According to HSEsol, L12 CrPd3 (space group Pm-3m) (remark: not the ground state) has a DOS within ~0.2 eV of E<sub>F</sub> of 1.002 states/eV per atom, a spin polarisation in the vicinity of the Fermi level of 66.66 % and a maximum local spin moment of 3.665 μ_B.
According to DFT (PBEsol), HgInSbSe (space group R3m) has a heat of formation of -0.2 eV per atom.
According to DFT (PBEsol), ordered LiZnAs<sub>0.75</sub>P<sub>0.25</sub> (space group Cm) has a theoretical energy band gap of 0.7 eV.
According to bond-order (force field), zinc-blende cadmium telluride (remark: without LO-TO splitting) has an ω<sub>max</sub>(Γ) of 184 cm^-1. In experiments on it, the highest zone-centre phonon is 141 cm⁻¹ (Raman scattering).